DFT (r2SCAN) predicts that Ti2HfVN4 [R3m] (+3% biaxial strain parallel to (0001), zero out-of-plane strain) has a D(E) averaged from about 0.2 eV below to about 0.2 eV above EF of 0.531 states/eV per atom, an E_strain of 34.24 meV/atom and a mean biaxial stress (tension positive) of 17.85 GPa. vdW-DF3-opt2 gives RuIr8 [I4/mmm] (+3% [100] uniaxial strain) a D(E) averaged from about 0.2 eV below to about 0.2 eV above EF of 0.894 states/eV per atom. DFT (LDA) predicts that SbTe [Fm-3m] (same cell size and shape as AsTe) has a D(E) averaged from about 0.2 eV below to about 0.2 eV above EF of 0.504 states/eV per atom and an average Fermi velocity of 15.64 10⁵ m/s. DFT-PBEsol gives Hf2Ge [I4/mcm] a D(E) averaged from about 0.2 eV below to about 0.2 eV above EF of 0.407 states/eV per atom. vdW-DF-C09 gives Y4CuAg2In [R-3m] a D(E) averaged from about 0.2 eV below to about 0.2 eV above EF of 0.783 states/eV per atom. DFT-PBEsol predicts that La4Ru4AlGa [C2] (-1.2% biaxial strain in the (100) plane) has a D(E) averaged from about 0.2 eV below to about 0.2 eV above EF of 0.612 states/eV per atom, an E_strain of 1.843 meV/atom and a mean biaxial stress (tension positive) of -1.065 GPa. DFT (r2SCAN) predicts that TaAsSe [P4/nmm] (same cell size and shape as UAsSe) has a D(E) averaged from about 0.2 eV below to about 0.2 eV above EF of 0.739 states/eV per atom. GAM predicts that SrNiMnGe2 [I-4m2] (ε_biax = -0.5% in the (110) plane) has a D(E) averaged from about 0.2 eV below to about 0.2 eV above EF of 0.515 states/eV per atom, a spin polarization near the Fermi level of 18.63 % and a largest local spin magnetic moment μ_spin of 3.674 μB. LDA (VWN) gives niobium monosulfide (NbS) [Fm-3m] a D(E) averaged from about 0.2 eV below to about 0.2 eV above EF of 0.933 states/eV per atom and an average Fermi velocity of 6.995 10⁵ m/s. LDA (VWN) gives Cu5PdNi2 [I4/mmm] a D(E) averaged from about 0.2 eV below to about 0.2 eV above EF of 0.699 states/eV per atom. OFR2 gives Y3C2 [R-3m] a D(E) averaged from about 0.2 eV below to about 0.2 eV above EF of 0.330 states/eV per atom. WC predicts that MnPtNi2 [P4/mmm] has a D(E) averaged from about 0.2 eV below to about 0.2 eV above EF of 1.100 states/eV per atom, an average Fermi velocity of 2.674 10⁵ m/s, a spin polarization near the Fermi level of 19.59 %, a largest local spin magnetic moment μ_spin of 3.164 μB, a MCA energy (positive for easy-axis anisotropy) of 0.578 meV/atom and a uniaxial magnetocrystalline anisotropy constant Ku (positive for easy axis) of 7.658 MJ/m³. DFT (r2SCAN) gives FeCuGa2 [P4/mmm] (remark: doubtful: it relaxed to a cell whose proportions differ from the given one's by over 8%) a D(E) averaged from about 0.2 eV below to about 0.2 eV above EF of 0.345 states/eV per atom, an average Fermi velocity of 6.062 10⁵ m/s, a spin polarization near the Fermi level of -19.53 % and a largest local spin magnetic moment μ_spin of 2.467 μB. DFT-PBEsol predicts that Cu3AsS3Se [Cm] (ε_biax = -1.5% in the (010) plane) has a D(E) averaged from about 0.2 eV below to about 0.2 eV above EF of 0.219 states/eV per atom, an E_strain of 3.680 meV/atom and a mean biaxial stress (tension positive) of -2.010 GPa. DFT (LDA) predicts that ReNi4 [I4/m] has a D(E) averaged from about 0.2 eV below to about 0.2 eV above EF of 0.670 states/eV per atom. DFT (r2SCAN) gives ScAg5 [C2/m] a D(E) averaged from about 0.2 eV below to about 0.2 eV above EF of 0.454 states/eV per atom, a Voigt–Reuss–Hill shear modulus of 29.89 GPa, an isotropic Young's modulus in the Voigt–Reuss–Hill (VRH) scheme of 81.36 GPa, a Voigt-Reuss-Hill Poisson ratio ν_VRH of 0.361, a speed of sound (longitudinal, polycrystalline) of 3.896 km s⁻¹ and an aggregate shear-wave velocity VS of 1.818 km s⁻¹. OFR2 predicts that Ta2Al3Ti2 [R-3m] has a D(E) averaged from about 0.2 eV below to about 0.2 eV above EF of 0.884 states/eV per atom. DFT (r2SCAN) predicts that Ti3NiS6 [R-3] (ε_biax = +0.8% in the (0001) plane) has a D(E) averaged from about 0.2 eV below to about 0.2 eV above EF of 0.346 states/eV per atom, an E_strain of 1.061 meV/atom and a mean biaxial stress (tension positive) of 1.480 GPa. WC gives TaRh [P4/nmm] a D(E) averaged from about 0.2 eV below to about 0.2 eV above EF of 0.885 states/eV per atom. DFT (r2SCAN) gives Heusler MnCo2Si (ε_biax = +1.2% in the (001) plane) a D(E) averaged from about 0.2 eV below to about 0.2 eV above EF of 0.284 states/eV per atom, an average Fermi velocity of 5.605 10⁵ m/s, a spin polarization near the Fermi level of 98.15 %, a largest local spin magnetic moment μ_spin of 3.171 μB, an E_strain of 3.489 meV/atom and a mean biaxial stress (tension positive) of 4.197 GPa. When unstrained MnCo2Si (Heusler, Fm-3m) is measured, the ordered moment is 3.57 μB (for Mn). DFT (LDA) predicts that 1T-niobium ditelluride has a D(E) averaged from about 0.2 eV below to about 0.2 eV above EF of 0.673 states/eV per atom and an average Fermi velocity of 4.326 10⁵ m/s. DFT-PBEsol predicts that V3Ta2Al [P4/mmm] has a D(E) averaged from about 0.2 eV below to about 0.2 eV above EF of 0.957 states/eV per atom. hybrid DFT (HSE06) gives Pb7Bi2 [P-31m] a D(E) averaged from about 0.2 eV below to about 0.2 eV above EF of 0.544 states/eV per atom. DFT (LDA) predicts that Sr2HfNiO6 [P4/mmm] (ε_biax = -2.25% in the (110) plane) (remark: doubtful: the average over energy may be far from the value at the Fermi level itself, and can even change the other way) has a D(E) averaged from about 0.2 eV below to about 0.2 eV above EF of 0.962 states/eV per atom. r²SCAN+rVV10 gives Ta7Ni [Pm-3] a D(E) averaged from about 0.2 eV below to about 0.2 eV above EF of 1.163 states/eV per atom. LAK predicts that PbSiGe2 [Pmm2] (ε_biax = -1.5% in the (001) plane) has a D(E) averaged from about 0.2 eV below to about 0.2 eV above EF of 0.049 states/eV per atom. DFT (LDA) predicts that BaFe2Se4 [I4/m] (remark: not the ground state) has a D(E) averaged from about 0.2 eV below to about 0.2 eV above EF of 0.800 states/eV per atom and a largest local spin magnetic moment μ_spin of 0.000 μB. In experiments on it, the ordered moment is 2.09 μB (for Fe, 2 K, neutron powder diffraction). DFT (LDA) predicts that NbPtCu4 [F-43m] (ε_biax = +2.4% in the (001) plane) has a D(E) averaged from about 0.2 eV below to about 0.2 eV above EF of 0.603 states/eV per atom. DFT (LDA) predicts that ScNi2Cd [Fm-3m] has a D(E) averaged from about 0.2 eV below to about 0.2 eV above EF of 0.703 states/eV per atom, an average Fermi velocity of 4.687 10⁵ m/s, a Voigt–Reuss–Hill shear modulus of 41.81 GPa, an isotropic Young's modulus in the Voigt–Reuss–Hill (VRH) scheme of 115.5 GPa, an elastic stiffness constant C11 of 179.8 GPa and an elastic stiffness constant C12 of 152.0 GPa. MVS gives D022 vanadium trialuminide [I4/mmm] (ε_biax = +1% in the (110) plane) a D(E) averaged from about 0.2 eV below to about 0.2 eV above EF of 0.236 states/eV per atom and an average Fermi velocity of 2.237 10⁵ m/s. hybrid DFT (HSE06) gives a 2D sheet of ordered NbS1.5Te0.5 (uniaxial strain εxx = -1.6%, x ∥ shortest lattice vector) a D(E) averaged from about 0.2 eV below to about 0.2 eV above EF of 0.425 states/eV per atom, an E_strain of 2.300 meV/atom and a 2D uniaxial stress σ (positive in tension) of -0.041 N/m. r²SCAN-L predicts that Mo4Ir2PtAg [Pmm2] (ε_biax = +0.75% in the (001) plane) has a D(E) averaged from about 0.2 eV below to about 0.2 eV above EF of 0.592 states/eV per atom.